DFT results

[PBEsol] Ba2ScFeO6 (space group Fm-3m) (remark: not the ground state; doubtful: the gap is so narrow that the bands may be inverted): mean electron effective mass = 0.71 electron masses
[r2SCAN] C49 HfSi₂, at 8 GPa: volume = 15.3 Å³ per atom [experiment: HfSi2 (Cmcm) at ambient pressure: volume = 16.23 Å³/atom (diffraction)]